CsRbNi18In16Sb4 [R3m] | r2SCAN+rVV10 | volume 20 Å³ per atom
Zn2SiO4 [I-42d] | DFT-r2SCAN | volume 11 Å³ per atom [experimental value: Zn2SiO4 (R-3): volume 12.46 Å³/atom (diffraction)]
ReSeS [P-1, #2] | r2SCAN+rVV10 | volume 20 Å³ per atom
iron indium gallium oxide (FeIn2GaO6) [R3, #146] | r2SCANh | volume 11 Å³ per atom
K8FeSb7S16 [P-1, #2] | r2SCAN+rVV10 | volume 29 Å³ per atom
CaLaLuO2F4 [P3m1, #156] | DFT-r2SCAN | volume 14 Å³ per atom
Sc2GeAs [R-3m, #166] | DFT-r2SCAN | volume 21 Å³ per atom
antiperovskite Mn3SnN [Pm-3m, #221] | DFT-r2SCAN | volume 14 Å³ per atom